crystal  symmetry  case  method  remark  result  observed
manganese(II) sulfide  R3̄m, #166  ε_[0001] = +1.6%, uniaxial  WC  -  magnetic moment 0.0 μB/atom  -
Ag₆InSn  P4/mmm, #123  -  SevenNet-0 (machine-learned potential)  without LO-TO splitting  maximum zone-center phonon frequency (no LO-TO splitting) 123 cm^-1  -
InAl₅N₅P  P3m1, #156  -  r2SCAN  -  computed VBM–CBM gap 0.0 eV  -
SnSi₂O₆  C2, #5  -  WC  -  hole effective mass (harmonic mean over directions) 2.761 m_0  -
gallium arsenide  -  ε_[110] = +1%, uniaxial  SevenNet-0 (machine-learned potential)  without LO-TO splitting  maximum zone-center phonon frequency (no LO-TO splitting) 217 cm^-1  unstrained GaAs (F-43m): highest zone-centre phonon 268.2 cm⁻¹ (far-infrared ellipsometry)
HfWNb₂N₄  P2/m, #10  -  PBE  -  D(E) averaged from about 0.2 eV below to about 0.2 eV above EF 0.454 states/eV per atom  -
Al₂NP  P3m1, #156  -  r2SCAN  doubtful: it includes the strain energy of another functional's geometry  formation energy per atom -0.9 eV atom⁻¹  -
AlB2-type yttrium diboride  -  -  PBEsol  -  D(E) averaged from about 0.2 eV below to about 0.2 eV above EF 0.323 states/eV per atom; mean Fermi velocity ⟨vF⟩ 6.118 10⁵ m/s  -